Calculated properties

[DFT-PBEsol] NiRuSi2V2 [R3m]: cell parameter a = 3.981 angstrom, c = 19.03 angstrom, density = 6.062 g/cm³, mean NN distance = 2.398 angstrom
[WC] AlAs3BGa [P3m1], (0001) in-plane biaxial strain of +1.6% (remark: doubtful: the gap is so narrow that the bands may be crossed or inverted): theoretical electronic band gap = 0.06 eV
[DFT-PBEsol] hexagonal close-packed Os, (11-20) in-plane biaxial strain of +2%: mean atomic volume = 14.4 Å^3/atom [experiment: unstrained Os (P63/mmc): volume 13.99 Å³/atom (diffraction)]
[DFT-PBE] CoO4P [P3121]: N(E) within ~0.4 eV of E_F = 0.414 states/eV per atom, spin polarization near the Fermi level = -93.65 %, largest local spin magnetic moment μ_spin = 2.722 μ_B [experiment: CoO4P (Pnma): ordered moment 3.1 μB (for Co, neutron powder diffraction)]
[PBE+D3(BJ)] ReS4Ta [P-6m2]: density = 7.649 g/cm³, mean NN distance = 2.425 angstrom, cell parameter a = 3.265 angstrom, c = 11.65 angstrom, ⟨d⟩ from the Re site to its 6 NNs = 2.393 angstrom
[SevenNet-0 (machine-learned potential)] Mn6AlGaC2 [P4/mmm] (remark: without LO-TO splitting): maximum zone-center phonon frequency (no LO-TO splitting) = 587 cm⁻¹
[DFT-PBEsol] CoGe7Ni7Si [Cm], (100) in-plane biaxial strain of +2.25%: longest Ni bond length in the first coordination shell = 2.925 angstrom, strain perpendicular to the (100) plane = -2.376 %
[MACE-MPA-0 (machine-learned potential)] HgMoNSb [P3m1]: incompressibility = 40 GPa